DFT results

Formula & Symmetry & System & Functional & Result & experimental value \\
\hline
CdTl4Sb4Se & R3m & - & vdW-DF2 & average volume per atom 41.5 Å³ per atom & - \\
wurtzite MgSe & P63mc & -2.4% biaxial strain in the (10-10) plane & GW (G₀W₀@r²SCAN) & computed bandgap energy 4.50 eV & unstrained MgSe (zincblende, F-43m): band gap 4.0 eV \\
HfGe4SiN8 & R3m & - & PET-OMat-S (machine-learned potential) & average volume per atom 10.6 Å³ per atom & - \\
YMgSiGe2 & P3m1 & with the lattice vectors of MgYGaGe2 & DFT (PBEsol) & ρλ along the c-axis 24.37 10⁻¹⁶ Ω m² & - \\
Hf4Te3Se & C2 & - & PET-OMat-S (machine-learned potential) & average volume per atom 22.6 Å³ per atom & - \\
TaHf3C4 & Cmmm & - & r2SCAN meta-GGA & bulk resistivity at room temperature 13.9 micro-ohm cm & - \\
3R-MoSe2 & R3m & +0.5% uniaxial strain along [1-100] & rVV10 & lowest q = 0 optical phonon frequency ν_opt (minus sign if imaginary) 157.4 cm⁻¹ & - \\
Al5CoY & P4/mmm & with the lattice vectors of ScCoAl5 & r2SCAN meta-GGA & ρph(300 K) in the ab plane 6.607 micro-ohm cm; c-axis electron-phonon resistivity at room temperature 20.73 micro-ohm cm; electron-phonon coupling parameter 0.174; mean free path of electrons at room temperature 20.97 nm & - \\
cassiterite (tin dioxide) & - & at 10 GPa & DFT (PBEsol) & cell parameter a 4.681 angstrom; c 3.190 angstrom; calculated density 7.161 g/cm^3; average nearest-neighbor distance ⟨dNN⟩ 2.023 angstrom; shortest bond length from Sn to its first coordination sphere 2.023 angstrom; largest Sn–ligand distance in the first coordination shell 2.049 angstrom & SnO2 (P42/mnm) at ambient pressure: density 7 g/cm³ (288 to 298 K); SnO2 (tetragonal, P42/mnm) at ambient pressure: a = 4.738, c = 3.187 Å \\
GaIn2YN4 & P-42m & - & HSE06 hybrid DFT & computed smallest valence-to-conduction band gap at the same k-point 2.025 eV; hole effective mass (harmonic mean over directions) 1.089 mₑ & - \\
CuCaSr2 & P4mm & - & r2SCAN meta-GGA & average volume per atom 36.9 Å³ per atom & - \\
gamma-iron disilicide & - & under biaxial strain of +1% in the (111) plane & GW (G₀W₀@PBE) & computed bandgap energy 0.00 eV & unstrained FeSi2 (beta (orthorhombic), Cmce): band gap 0.81 eV (single crystal, 4 K, optical transmission) \\